Simulation summary

1. Mg7ZnGe4 (space group P-43m, #215): SevenNet-0 (machine-learned potential) (remark: without LO-TO splitting) top optical phonon 255 cm-1
2. Y3AlO (space group Pm-3m, #221): DFT (PBEsol) (remark: without LO-TO splitting) top optical phonon 431 cm-1
3. Li4Br2IClF4 (space group Amm2, #38): DFT (r2SCAN) (remark: without LO-TO splitting) top optical phonon 481 cm-1
4. GeScSbSe (space group P3m1, #156): rVV10 (remark: without LO-TO splitting) top optical phonon 276 cm-1
5. HfPt2Ge3 (space group Pm, #6): PET-OMat-S (machine-learned potential) (remark: doubtful: it relaxed to a cell whose proportions differ from the given one's by over 8%; without LO-TO splitting) top optical phonon 223 cm-1
6. Nb6IrNi (space group Pm-3, #200): DFT (PBEsol) (remark: without LO-TO splitting) top optical phonon 288 cm-1
7. LaRu2Ga2 (space group I4/mmm, #139): hybrid DFT (HSE06) (remark: without LO-TO splitting) top optical phonon 275 cm-1
8. hexagonal ditungsten trinitride: DFT-LDA (remark: without LO-TO splitting) top optical phonon 719 cm-1
9. Hf3NbRh2 (space group P4/mmm, #123): DFT (PBEsol) (remark: without LO-TO splitting) top optical phonon 214 cm-1
10. Ti3ReNi2 (space group P4/mmm, #123), +3% uniaxial strain along [100]: hybrid DFT (HSE06) (remark: without LO-TO splitting) top optical phonon 337 cm-1
11. In4AlAs4Sb (space group R3m, #160): DFT (r2SCAN) (remark: without LO-TO splitting) top optical phonon 356 cm-1
12. LaPdSb (space group F-43m): DFT-LDA (remark: without LO-TO splitting) top optical phonon 153 cm-1
13. Zr5VN6 (space group P-3m1, #164): PET-OMAD-S (machine-learned potential) (remark: not the ground state; without LO-TO splitting) top optical phonon 577 cm-1
14. CuYIn (space group P63/mmc): DFT-LDA (remark: without LO-TO splitting) top optical phonon 203 cm-1
15. Ga6P2As3Sb (space group P-4m2, #115), +1% biaxial strain in the (001) plane: GFN1-xTB (tight binding) (remark: without LO-TO splitting) top optical phonon 313 cm-1
16. VTaNbIr (space group F-43m, #216), on the lattice of TiTaNbIr: DFT (PBEsol) (remark: without LO-TO splitting) top optical phonon 220 cm-1
17. HgZn2SeTe2 (space group Imm2, #44): DFT (r2SCAN) (remark: without LO-TO splitting) top optical phonon 194 cm-1
18. ScAsSe3 (space group P21/m, #11): PET-OMAD-S+D3(BJ) (machine-learned potential) (remark: without LO-TO splitting) top optical phonon 285 cm-1
19. TlTaF6 (space group R-3m, #166): hybrid DFT (HSE06) (remark: without LO-TO splitting) top optical phonon 694 cm-1
20. HfPdCuSi2 (space group I-4m2, #119): DFT (PBEsol) (remark: without LO-TO splitting) top optical phonon 545 cm-1
21. Rb2PtF4Cl2 (space group I4/mmm, #139): DFT (r2SCAN) (remark: without LO-TO splitting) top optical phonon 566 cm-1
22. ditungsten nitride (space group P63/mmc, #194), +4.5% biaxial strain in the (10-10) plane: DFT (PBEsol) (remark: without LO-TO splitting) top optical phonon 496 cm-1
23. silicon(IV) oxide (space group Ibam, #72): r2SCAN+D4 (remark: without LO-TO splitting) top optical phonon 1236 cm-1; vs lab value: SiO2 (P42/mnm): highest zone-centre phonon = 966.2 cm⁻¹ (Raman)
24. kotulskite (palladium monotelluride) (space group P63/mmc, #194): HISS (remark: without LO-TO splitting) top optical phonon 183 cm-1
25. Sn3PtS6Se2 (space group P3m1, #156), +2.4% uniaxial strain along [11-20], other dimensions held: rVV10 (remark: without LO-TO splitting) top optical phonon 316 cm-1
26. CaPt2GaGe (space group I4mm, #107): PET-OMat-S (machine-learned potential) (remark: without LO-TO splitting) top optical phonon 249 cm-1
27. Ti4PSb3 (space group Cmmm, #65): DFT (PBEsol) (remark: without LO-TO splitting) top optical phonon 445 cm-1
28. germanium disulphide (space group Fdd2, #43), -0.8% uniaxial strain along [010]: PET-OMAD-S (machine-learned potential) (remark: without LO-TO splitting) top optical phonon 423 cm-1
29. MnPdNi2 (space group P4/mmm, #123): hybrid DFT (HSE06) (remark: doubtful: it relaxed to a cell whose proportions differ from the given one's by over 8%; without LO-TO splitting) top optical phonon 253 cm-1
30. 1T-HfS2 (space group P-3m1), -3% uniaxial strain along [11-20]: r2SCAN+D3(BJ) (remark: without LO-TO splitting) top optical phonon 346 cm-1; vs lab value: unstrained HfS2 (1T, P-3m1): highest zone-centre phonon = 337.4 cm⁻¹ (single crystal, 300 K, Raman scattering)
31. InGa2NAs2 (space group Cm, #8): PET-OMAD-S (machine-learned potential) (remark: without LO-TO splitting) top optical phonon 549 cm-1
32. BaAuSn (space group P63/mmc, #194): DFT (PBEsol) (remark: without LO-TO splitting) top optical phonon 158 cm-1